DFT results

1. cubic perovskite potassium zinc fluoride: MS2 volume 13.2 Å³ per atom [measured: volume 13.29 Å³/atom (diffraction)]
2. scheelite calcium tungstate, r2SCAN-optimized structure: LC-ωPBE computed band gap 11.39 eV
3. InP (indium phosphide): r²SCANh volume 25.6 Å³ per atom [measured: volume 25.27 Å³/atom (diffraction)]
4. VCl3 (vanadium(III) chloride) (space group R-3, rhombohedral): optB86b-vdW volume 21.9 Å³ per atom [measured: volume 22.62 Å³/atom (diffraction)]
5. corundum-type V2O3 (space group R-3c): vdW-DF-cx bulk modulus 249 GPa [measured: bulk modulus 171 GPa (karelianite, isothermal, pressure derivative assumed 4, high-pressure XRD)]
6. rocksalt lithium chloride (space group Fm-3m, cubic): DFT-r2SCAN (remark: without LO-TO splitting) top optical phonon 192 cm⁻¹ [measured: LiCl (Fm-3m): highest zone-centre phonon 201 cm⁻¹ (film, far-infrared transmission)]
7. tetragonal BiOBr (space group P4/nmm): BLYP (remark: it relaxed far from the starting structure; the highest polar mode's) TO phonon at Γ 464 cm⁻¹
8. LiAlSi2O6 (space group C2/c): r²SCANh computed least direct gap 7.56 eV
9. B27 iron monoboride: vdW-DF-cx isotropic shear modulus 140 GPa, isotropic Young's modulus 364 GPa, isotropic Poisson's ratio 0.300, elastic constant C11 384 GPa, elastic constant C12 273 GPa, elastic constant C13 197 GPa [measured: Young's modulus 343 GPa (298 K), Poisson's ratio 0.15]
10. Ba2V2Te2O11 (space group P2_1/m, monoclinic): HSE06, corrected for spin-orbit coupling energy of formation -2.20 eV per atom
11. K2CuIn3Se6 (space group C2/c, monoclinic): HSE06+D3 (remark: it relaxed far from the starting structure) energy of formation -0.89 eV per atom
12. orthorhombic perovskite neodymium gallate: vdW-DF3-opt2 volume 11.7 Å³ per atom [measured: volume 11.44 Å³/atom (diffraction)]